Computed values

According to r²SCAN, tetragonal BaAl2ZrO6 [P4/mmm, #123] has a calculated band gap of 2.11 eV.
According to GGA-PBEsol, monoclinic FePdAs2Se2 [P2_1, #4] has a calculated band gap of 0.28 eV.
In experiments on unstrained BaTiO3 (Pm-3m), the band gap is 3.41 eV (thermal gap from high-temperature equilibrium conductivity (above 600 C), conductivity minimum vs PO2). According to GW (G₀W₀@PBE), cubic BaTiO3 [Pm-3m] (-0.8% uniaxial strain along [110]) has a calculated band gap of 3.02 eV.
As measured, Ga0.5In0.5As (alloy) has a band gap of 0.8 eV (polycrystal, 100 K, direct, n = 5e16 to 2.5e18 cm-3, photoconductivity). At the PBE0 level, orthorhombic InGaAs2 [Aem2, #39] shows a calculated band gap of 1.46 eV.
At the LAK level, Ge2SiN4 [P21/m] (+3% biaxial strain in the (001) plane) shows a calculated band gap of 3.04 eV.
According to GGA-PBEsol, Ba2H3NO6 [P-62m] (+1.2% biaxial strain in the (0001) plane) has a calculated band gap of 2.66 eV.
According to revPBE+D3(BJ), GaAlAs2 [Cm] (+0.75% uniaxial strain along [100]) has a calculated band gap of 1.30 eV.
According to GGA-PBEsol, TaWRu2 [Pmmm] (at 15 GPa) has a calculated band gap of 0.00 eV.
According to GW (G₀W₀@PBE), tetragonal TiSnS4 [I-4, #82] has a calculated band gap of 2.08 eV.
According to GGA-PBE, monoclinic Si2GeO6 [C2, #5] (-0.75% axial strain in the [100] direction) has a calculated band gap of 4.58 eV.
In experiments on ZnS (phase not stated) at ambient pressure, the band gap is 3.6 eV (bulk). According to GGA-PBE, cubic ZnS [Fm-3m, #225] (external pressure of 12 GPa) has a calculated band gap of 0.00 eV.
At the PW91 level, ZrNbF6 [Fm-3m] (-3% biaxial strain in the (001) plane) shows a calculated band gap of 0.00 eV.
Experimentally, unstrained Ta2O5 (phase not stated) has a band gap of 4.0 eV. At the LAK level, monoclinic Ta2O5 [Cm, #8] (shear strain of +2.25% between the [001] and [010] directions) shows a calculated band gap of 3.80 eV.
Experimentally, unstrained HfSe2 (P-3m1) has a band gap of 1.1 eV. At the HSE level, 1T-HfSe2 (biaxially strained by -0.5% in the (0001) plane) shows a calculated band gap of 0.86 eV.
According to GGA-PBEsol, orthorhombic PbSrSn2O6 [Pmm2, #25] has a calculated band gap of 0.83 eV.
As measured, BaHf0.5Ti0.5O3 (alloy, amorphous) has an optical gap of 4.6 eV (film, direct allowed transition fit, spectroscopic ellipsometry). According to HSE, tetragonal Ba2HfTiO6 [P4/mmm, #123] (external pressure of 8 GPa) has a calculated band gap of 3.88 eV.